DFT results

| Formula | Space group | Case | experiment | Method | Remark | Cell volume per atom [Å^3/atom] |
|---|---|---|---|---|---|---|
| TiCr2Ge6 | C222 | - | - | BLYP | - | 16.3 |
| NiCu | Cmmm | under 9 GPa | - | WC | - | 10.5 |
| ordered GaSb0.75As0.25 | P-43m | - | - | MACE-MPA-0 (machine-learned potential) | - | 28.3 |
| TaNbO5 | Pm | ε_biax = -1.2% in the (001) plane | - | DFT (PBEsol) | - | 13.5 |
| Fe3CoPd8 | P2/m | - | - | PET-OMat-S (machine-learned potential) | - | 14.3 |
| Li7NbO6 | R3 | - | - | r2SCAN+SOC | - | 9.1 |
| MnZnSe2 | Cm | - | - | DFT (PBEsol) | - | 22.9 |
| Si3GeSn2 | Imm2 | +0.8% axial strain in the [001] direction | - | SCAN | - | 24.9 |
| W4Mo3 | Fmm2 | -2% uniaxial strain along [010] | - | DFT (PBEsol) | - | 15.5 |
| Cu3Au-type La3In | Pm-3m | - | volume 32.88 Å³/atom (diffraction) | DFT (PBEsol) | - | 30.6 |
| GeGa2Te4 | I-4m2 | - | - | r2SCAN meta-GGA | - | 27.4 |
| VNi5Co4 | P4/mmm | - | - | DFT (PBEsol) | - | 10.8 |
| TiSnO4 | Pmma | - | - | DFT (PBE) | - | 27.1 |
| rock-salt GaAs | - | - | GaAs (F-43m): volume 22.59 Å³/atom (diffraction) | GFN1-xTB (tight binding) | - | 19.6 |
| ScB5P6 | Amm2 | - | - | GFN1-xTB (tight binding) | - | 15.4 |
| CaSe2 | I4/mmm | +3% axial strain in the [001] direction | - | PBE+D3(BJ) | - | 25.9 |
| Ta3NbC4 | P-6m2 | - | - | MACE-MPA-0 (machine-learned potential) | - | 13.1 |
| ScInSe2Te | R3m | - | - | r2SCAN+rVV10 | - | 26.7 |
| ordered In0.8Ga0.2P | Cm | ε_biax = +3% in the (010) plane | - | DFT-LDA | - | 24.7 |
| SmMn2C2 | Fddd | - | - | DFT (PBE) | - | 11.9 |
| ordered InP0.75As0.25 | Amm2 | - | - | GFN1-xTB (tight binding) | - | 26.9 |
| LiAu2 | P6/mmm | - | - | r2SCAN meta-GGA | - | 17.7 |
| Mg3BiPAs2 | P-6m2 | under 0.5 GPa | - | PET-OMAD-S+D3(BJ) (machine-learned potential) | - | 27.9 |
| MnCoTi2O6 | R3 | - | - | MACE-MPA-0 (machine-learned potential) | not the ground state | 11.1 |